1. B11 AuTi, silver at the gold position, Ag doping level: 6.25%: GGA-PBEsol DOS within ~0.4 eV of E$_F$ 0.590 states/eV per atom
2. tetragonal Ta$_4$Zr in I4/m, niobium at the tantalum position, substituted fraction x = 1/20: HSE06 hybrid DFT DOS within ~0.4 eV of E$_F$ 1.062 states/eV per atom
3. SrCo2Ga5 in Immm, (100) surface, 5.9 Å film: r²SCAN+rVV10 DOS within ~0.2 eV of E$_F$ 0.521 states/eV per atom
4. orthorhombic niobium disulfide in Cmcm: HSE06+D3(BJ) theoretical electronic band gap 0.00 eV; vs experiment: NbS2 (phase not stated): band gap = 0 eV (a metal, no gap)
5. trigonal AsNOTh$_2$ in P3m1: HSE06 hybrid DFT theoretical largest energy gap near the Fermi level 1.550 eV, theoretical HOMO-LUMO gap 1.550 eV
6. monoclinic N$_4$Nb$_3$O$_4$Ta in C2: OFR2 V/N 13.1 Å³ per atom
7. NiIn6 in P4/mmm, Cd substituting for In (site 3 of 3), 1 in 24: BEEF-vdW DOS within ~0.4 eV of E$_F$ 0.490 states/eV per atom
8. Cd2Hg2Zn4SeS7 in Pm: GGA-PBEsol V/N 22.5 Å³ per atom
9. monoclinic CdPb$_3$SnTe$_5$ in Cm: GGA-PBEsol (remark: doubtful: it relaxed to a cell whose proportions differ from the given one's by over 8%) lowest zone-centre optic mode frequency (negative when imaginary) 33.59 cm^-1
10. tetragonal CaNb$_2$O$_6$Sr in I$\bar{4}$2m, (100) slab, 5.6 Å thick layer: HSE12s DOS within ~0.2 eV of E$_F$ 0.461 states/eV per atom
11. trigonal Br$_6$CdSbTl in P312, (11$\bar{2}$0) slab, 7.1 Å thick layer: rev-vdW-DF2 ionization potential 6.98 eV
12. hexagonal CuNiP$_2$Sr$_2$ in P$\bar{6}$m2, (11$\bar{2}$0) slab, 4.0 Å thick layer: r2SCAN meta-GGA work function Φ 2.84 eV
13. orthorhombic BNTi$_2$ in Cmcm, (100) slab, 6.2 Å thick layer: HSE06 hybrid DFT DOS within ~0.2 eV of E$_F$ 0.370 states/eV per atom
14. ZrTeHI, sheet: GGA-PBEsol (remark: doubtful) ionization potential 4.31 eV
15. hexagonal Ba$_2$Ga$_5$InSr$_3$ in P$\bar{6}$m2, lead at the gallium position (3-fold site), substituted fraction x = 1/20: r²SCAN+SOC DOS within ~0.4 eV of E$_F$ 0.547 states/eV per atom
16. rhombohedral CoLi$_3$O in R$\bar{3}$m: r2SCAN meta-GGA largest local spin magnetic moment μ$_{spin}$ 2.126 μ_B
17. trigonal MgTe$_4$Zn$_3$ in P3m1, (11$\bar{2}$0) slab, 10.8 Å thick layer: HSE06 hybrid DFT theoretical electronic band gap 2.86 eV; vs experiment: bulk MgTe4Zn3 (alloy, F-43m): band gap = 2.4 eV (UV-vis-NIR transmittance)
18. ScZnIn in P63mc: MACE-MPA-0 (machine-learned potential) isotropic shear modulus μ (Hill approximation) 47.19 GPa, Young's modulus (Voigt–Reuss–Hill average) 116.2 GPa, elastic stiffness coefficient c$_{11}$ 142.5 GPa, elastic stiffness coefficient c$_{12}$ 45.02 GPa, elastic stiffness coefficient c$_{13}$ 45.70 GPa, elastic stiffness coefficient c$_{33}$ 98.94 GPa
19. Al2SiSe in I-42d, (110) surface, 8.0 Å film: MS-PBEl theoretical electronic band gap 1.04 eV
20. hexagonal close-packed titanium, (10$\bar{1}$1) slab, 11.0 Å thick layer: DFT-LDA work function Φ 4.19 eV; vs experiment: Ti (P63/mmc): work function = 4.3 eV (approximate value)
21. rock-salt GaN in Fm-3m: r²SCAN0 theoretical largest energy gap near the Fermi level 3.187 eV, theoretical HOMO-LUMO gap 3.187 eV; vs experiment: GaN (P63mc): band gap = 3.39 eV (300 K)
22. hexagonal Ag$_4$Zn$_3$ in P6/mmm, gold at the silver position (14-fold site), Au doping level: 6.25%: TM (remark: doubtful: the cells may differ in a second way, such as a distortion that only some of them made, so their differences needn't come from the stated change) DOS within ~0.4 eV of E$_F$ 0.313 states/eV per atom
23. orthorhombic AlCaGaZn$_2$ in Imm2, (100) slab, 8.1 Å thick layer: r²SCAN+rVV10 work function Φ 3.99 eV
24. CsIO3 in Pmn21, N substituting for O (5-fold site), 1 in 18: AK13 total magnetic moment per cell 1.001 μ_B, largest local spin magnetic moment μ$_{spin}$ 0.601 μ_B